{"formula": "Ta₂W₂O₁₁", "sg": "R3̄m, No. 166", "xc": "HSE06+D3", "calculated energy band gap [eV]": 4.29}
{"formula": "Rb2TeF4Br2", "sg": "I4/mmm", "xc": "hybrid DFT (HSE06)", "calculated energy band gap [eV]": 3.09}
{"formula": "NbSiC₂", "sg": "P6₃mc, No. 186", "xc": "SCAN", "calculated energy band gap [eV]": 0.00}
{"formula": "TiNH", "sg": "F-43m", "xc": "AM05", "calculated energy band gap [eV]": 0.30}
{"formula": "lanthanum yttrium oxide", "sg": "P6̄m2, No. 187", "xc": "DD-r2SCANH+SOC", "calculated energy band gap [eV]": 4.55}
{"formula": "ordered BaZn₂Al₀.₅Ga₀.₅Pb", "sg": "Amm2, No. 38", "xc": "hybrid DFT (HSE06)", "calculated energy band gap [eV]": 0.00}
{"formula": "Ca3Fe2CuO6", "sg": "C2/m", "xc": "MS-B86bl", "calculated energy band gap [eV]": 0.00}
{"formula": "CsKPbF6", "sg": "P3m1", "case": "-3% biaxial strain in the (0001) plane", "xc": "hybrid DFT (HSE06)", "calculated energy band gap [eV]": 5.67}
{"formula": "In₃Al₂N₂As₃", "sg": "R3m, No. 160", "case": "at the lattice parameters of In₃Al₂N₂P₃", "xc": "hybrid DFT (HSE06)", "calculated energy band gap [eV]": 0.00}
{"formula": "Ba₂Rh₂Si", "sg": "R3̄m, No. 166", "xc": "DFT (PBEsol)", "calculated energy band gap [eV]": 0.00}
{"formula": "ScHfN₂", "sg": "R3̄m, No. 166", "xc": "DFT (PBEsol)", "calculated energy band gap [eV]": 0.00}
{"formula": "Rb2In4IClBr4", "sg": "Cmmm", "xc": "hybrid DFT (HSE06)", "calculated energy band gap [eV]": 2.56}
{"formula": "YNiCuZn", "sg": "R3m, No. 160", "xc": "r2SCAN+SOC", "calculated energy band gap [eV]": 0.00}
{"formula": "ScSbO₄", "sg": "Cmmm, No. 65", "case": "uniaxial [010] strain of -1.6%", "xc": "LMBJ", "calculated energy band gap [eV]": 3.40}
{"formula": "Ru₂Ni", "sg": "P3̄m1, No. 164", "case": "ε_biax = +1.6% in the (0001) plane", "xc": "TM", "calculated energy band gap [eV]": 0.00}
{"formula": "Cu2CdSnSeTe3", "sg": "Cm", "case": "-3% uniaxial strain along [010]", "xc": "HISS", "remark": "doubtful", "calculated energy band gap [eV]": 1.07}
{"formula": "LuCuSi", "sg": "P6₃mc, No. 186", "case": "(0001) plane strained biaxially by +3%, remaining dimensions unchanged", "xc": "WC", "calculated energy band gap [eV]": 0.00}
{"formula": "Ru₂W₃CN₄", "sg": "P3m1, No. 156", "case": "at the lattice parameters of Ti₂W₃CN₄", "xc": "hybrid DFT (HSE06)", "calculated energy band gap [eV]": 0.00}
{"formula": "Ag₂In", "sg": "C2/m, No. 12", "case": "at the lattice parameters of Mg₂In", "xc": "hybrid DFT (HSE06)", "calculated energy band gap [eV]": 0.00}
{"formula": "wurtzite boron phosphide", "case": "(101̄0) plane strained biaxially by +1.5%, remaining dimensions unchanged", "xc": "r2SCAN0", "calculated energy band gap [eV]": 2.54, "experiment": "unstrained BP (F-43m): band gap = 2.1 eV"}
{"formula": "Sn₃Si₂C₃", "sg": "Fmm2, No. 42", "xc": "hybrid DFT (HSE06)", "calculated energy band gap [eV]": 0.00}
{"formula": "ZrTaTi₂", "sg": "Fm3̄m, No. 225", "xc": "hybrid DFT (HSE06)", "calculated energy band gap [eV]": 0.00}
{"formula": "Zn₂HfO₄", "sg": "Cmmm, No. 65", "xc": "DD-RSH-CAM", "calculated energy band gap [eV]": 5.30}
{"formula": "ordered Mg₀.₁₂₅Zn₀.₈₇₅S₀.₅Se₀.₅", "sg": "P3m1, No. 156", "xc": "MN12-SX", "calculated energy band gap [eV]": 2.49}